Within AM05, hafnium zirconate (space group Pc) (+2% strain along [010], no Poisson relaxation) is found to have a strain energy of 5.278 meV/atom and an axial stress under uniaxial loading (tensile positive) of 7.960 GPa.
hafnium dioxide (space group Pca2₁) was studied in GGA-PBEsol, where its formation energy per atom equals -3.67 eV per atom. Experiment gives HfO2 (monoclinic, P21/c) a formation enthalpy of -1144.7 kJ/mol (298 K).
Cu₂NiSn (space group Amm2) (under biaxial strain of -2% in the (001) plane) was studied in GGA-PBE, where its near-Fermi-level density of states (DOS, window half-width ≈ 0.2 eV) equals 0.439 states/eV per atom.
Within rVV10, Si₃Sb₄ (space group P6₃/m) (remark: doubtful: it includes the strain energy of another functional's geometry) is found to have a formation energy per atom of 0.44 eV per atom.
Y₂Ga₃N₅ (space group I4/mmm) was studied in MACE-MPA-0 (machine-learned potential), where its formation energy per atom equals -0.60 eV per atom.
Within GGA-PBE, Cd₂Zn₃Se₄Te (space group Imm2) (under biaxial strain of +1.5% in the (001) plane) is found to have a V/N of 27.4 Å^3/atom.
Within HSE06@PBE, CdHgS₂ (space group P4̄m2) (applied [110]–[001] shear of +4.5%) is found to have a calculated bandgap energy of 1.10 eV.
Nb₂WMoO₈ (space group C2/m) (under biaxial strain of +1.6% in the (100) plane) was studied in GGA-PBE, where its near-Fermi-level density of states (DOS, window half-width ≈ 0.4 eV) equals 0.462 states/eV per atom, its spin polarization ratio near the Fermi energy equals -4.72 %, its largest local spin magnetic moment μ_spin equals 0.655 Bohr magnetons, its strain energy equals 4.477 meV/atom and its direction-averaged in-plane stress σ_ip (positive for tension) equals 3.829 GPa.
Within r2SCAN+rVV10, Ta6GeSi (space group Pm-3) (remark: doubtful: it includes the strain energy of another functional's geometry) is found to have a formation energy per atom of -0.25 eV per atom.
M'-lutetium orthotantalate was studied in r²SCAN, where its V/N equals 12.0 Å^3/atom. As measured, it has a volume of 11.92 Å³/atom (diffraction).
K₈GaNbO₈ (space group C2/m) was studied in DFT-LDA (remark: doubtful: it relaxed to a cell whose proportions differ from the given one's by over 8%), where its V/N equals 17.7 Å^3/atom.
HfGe₃Si₂N₈ (space group Pm) was studied in MACE-MPA-0 (machine-learned potential), where its Voigt–Reuss–Hill shear modulus equals 52.92 GPa, its aggregate Young's modulus Y (VRH) equals 143.7 GPa, its Voigt-Reuss-Hill Poisson ratio ν_VRH equals 0.358, its longitudinal sound velocity v_l (polycrystalline) equals 6.705 km/s, its v_t (polycrystal) equals 3.157 km/s and its Debye temperature Θ_D from the average sound velocity equals 454.4 K.
Within r²SCAN, MgAgAs-type ScAuSn is found to have a calculated direct gap E_g,dir of 1.459 eV.
MnSnTa₂O₈ (space group C2/m) (AFM, alternating (010) planes) was studied in HSE, where its calculated bandgap energy equals 3.09 eV.
Within GGA-PBE, CoNiSi₂ (space group Pmc2₁) (under biaxial strain of -0.8% in the (001) plane) is found to have a calculated bandgap energy of 0.00 eV.
Within r²SCAN, Pb3Si5 (space group C222) is found to have a formation energy per atom of 0.42 eV per atom.
Mn₄O₃S₃ (space group R32) (under biaxial strain of +1.5% in the (0001) plane) was studied in GGA-PBE (remark: doubtful: the gap is so narrow that the bands may be crossed or inverted), where its calculated direct gap E_g,dir equals 0.207 eV.
Within GGA-PBEsol, CSi₃ (space group Pm) is found to have a unit cell dimension a of 6.111 angstrom, a unit-cell parameter b of 3.316 angstrom, a cell parameter along the c axis of 8.684 angstrom, a crystal density of 2.725 g/cc, an average nearest-neighbor distance ⟨d_NN⟩ of 1.952 angstrom and an angle between the a and c axes of the conventional cell of 90.73 deg.
Within GGA-PBE, Hf₂Ti₂AlN₃ (space group P3̄m1) (under biaxial strain of +1.5% in the (0001) plane) is found to have a near-Fermi-level density of states (DOS, window half-width ≈ 0.4 eV) of 0.304 states/eV per atom.
Within GGA-PBE, HfCrNbN3 (space group I4mm) is found to have a V/N of 10.7 Å^3/atom.
MgHgO₂ (space group P3m1) was studied in GGA-PBE, where its Voigt–Reuss–Hill shear modulus equals 22.76 GPa, its aggregate Young's modulus Y (VRH) equals 62.99 GPa, its elastic tensor component C11 equals 112.0 GPa, its elastic tensor component C12 equals 66.01 GPa, its elastic tensor component C13 equals 72.35 GPa and its elastic tensor component C33 equals 198.9 GPa.
Within GGA-PBE, InAlGa₂O₆ (space group R3) is found to have a V/N of 10.5 Å^3/atom.
Within HSEsol, MnMoN₂ (space group P6̄m2) (under biaxial strain of -1% in the (112̄0) plane) is found to have a calculated bandgap energy of 0.00 eV.
In₂TeS (space group Fmmm) (uniaxially strained by -1.6% along [001]) was studied in r²SCAN, where its strain energy equals 0.833 meV/atom and its axial stress under uniaxial loading (tensile positive) equals -0.544 GPa.